MgAg2F8 (space group I422) by GW (G0W0 from PBEsol) -> theoretical VBM–CBM gap 3.92 eV
Ga2TeSe (space group P63mc) by rev-vdW-DF2 (remark: without LO-TO splitting) -> highest Γ-point phonon frequency 283 cm-1
LaCe₂Sn₃Bi₆ (space group C2/m, No. 12), +3% uniaxial strain along [010] by MACE-MPA-0 (machine-learned potential) -> E(ε) − E(0) 1.045 meV per atom, uniaxial tensile stress (negative in compression) 0.296 GPa
NbNi₃Si₂ (space group C2/m, No. 12) by PET-OMat-S (machine-learned potential) -> mean atomic volume 12.7 Å^3/atom
Ga₅N₄Sb (space group R3m, No. 160) by PET-MAD-S 1.6 (machine-learned potential) -> incompressibility 98 GPa
CaMnCl6 (space group R-3) by r2SCAN meta-GGA -> formation enthalpy -1.65 eV atom⁻¹
Heusler MnPd₂Sn by PET-OMat-S (machine-learned potential) -> incompressibility 121 GPa
CsBrF6 (space group R-3m), -1.5% uniaxial strain along [0001] by r2SCAN meta-GGA -> mean atomic volume 18.3 Å^3/atom [measured: unstrained CsBrF6 (R-3): volume = 17.48 Å³/atom (diffraction)]
Fe₄Co₂PdNi (space group P4mm, No. 99), at 2 GPa by r2SCAN meta-GGA -> DOS within ~0.2 eV of E_F 0.613 states/eV per atom, spin polarization ratio near the Fermi energy -60.22 %, largest on-site spin moment 3.102 μB
InGa₃Al₄N₂P₆ (space group Cm, No. 8), +3.6% shear strain between [100] and [010] by GGA-PBEsol -> E(ε) − E(0) 2.597 meV per atom, shear stress 1.239 GPa
post-perovskite MgGeO₃ (space group Cmcm, No. 63) by DFT-LDA -> electron effective mass 0.30 m_e
Zr₃Pt₂NiGe₃ (space group P3m1, No. 156), +1% biaxial strain in the (11-20) plane by DFT-LDA -> theoretical E_g^dir 1.236 eV
CsRbNaAs (space group P6₃mc, No. 186), at 1 GPa by HSE06 hybrid DFT -> mean atomic volume 36.2 Å^3/atom
C₅₂H₄₆S₄ (space group P1̄, No. 2) by HSE06+D3 -> mean atomic volume 10.6 Å^3/atom
Co3Pd2 (space group R-3m), spins alternating (11-20) planes by GGA-PBEsol -> DOS within ~0.4 eV of E_F 1.909 states/eV per atom, largest on-site spin moment 1.647 μB, ΔE vs. the FM-initialized calculation 264.8 meV per Co atom
SnPb2Si13 (space group P-42m), on the lattice of SnGe2Si13 by r2SCAN meta-GGA -> average nearest-neighbour interatomic distance 2.359 Å, mean distance d_avg of the 4 nearest atoms from the Pb site 2.530 Å
AlMo3 (space group Immm) by PBEsol+DMFT -> maximum long-time d-shell magnetic moment in the paramagnetic phase 0.172 μB, maximum instantaneous local moment of a d shell 1.753 μB, quasiparticle mass renormalization 1.137
LaY₃Hf₄O₁₄ (space group R3̄m, No. 166), -0.5% biaxial strain in the (0001) plane by vdW-DF2 -> electron effective mass 0.69 m_e
C6H6IP (space group P21/m) by r²SCAN+D3(BJ) -> electron effective mass 1.30 m_e
KHfTe₂ (space group R3m, No. 160) by GGA-PBEsol (remark: without LO-TO splitting) -> highest Γ-point phonon frequency 184 cm-1
Ta₃AgAu (space group Cm, No. 8) by GGA-PBEsol -> theoretical VBM–CBM gap 0.00 eV
TeAsI (space group P2₁/m, No. 11) by DFT-LDA -> hole conductivity effective mass (directional harmonic mean) 0.708 m_e
Sc₅AgSeS₇ (space group R3m, No. 160) by GGA-PBEsol -> formation enthalpy -1.69 eV atom⁻¹
Tl₃WO₃F₃ (space group R3, No. 146), at 8 GPa by BEEF-vdW -> electron effective mass 0.72 m_e
HgMg₄Se₂Te₃ (space group R3m, No. 160), -0.8% uniaxial strain along [11-20] by GW (G0W0 from r²SCAN) -> theoretical E_g^dir 1.794 eV
V2OH2F2 (space group C2/c) by GGA-PBEsol -> net spin moment 0.57 μ_B/atom
ZrTaCr₂C₄ (space group R3̄m, No. 166) by PBEsol+DMFT -> maximum long-time d-shell magnetic moment in the paramagnetic phase 1.001 μB, maximum instantaneous local moment of a d shell 2.121 μB, quasiparticle mass renormalization 2.124
Ba₂MgBi₂ (space group Cmc2₁, No. 36), -2.4% uniaxial strain along [010] by r2SCAN meta-GGA -> mean atomic volume 40.1 Å^3/atom
BaGdGe₂ (space group Cmcm, No. 63) by GGA-PBEsol -> mean atomic volume 27.2 Å^3/atom
GaAl3N4 (space group C2/m) by r2SCAN meta-GGA -> mean atomic volume 8.5 Å^3/atom
La₈Sb₂Te₄SeS (space group C2/m, No. 12) by PET-OMat-S (machine-learned potential) -> mean atomic volume 32.6 Å^3/atom
NaTi₂O₄ (space group Fd3̄m, No. 227) by PBEsol+DMFT -> maximum long-time d-shell magnetic moment in the paramagnetic phase 0.214 μB, maximum instantaneous local moment of a d shell 1.248 μB, quasiparticle mass renormalization 1.446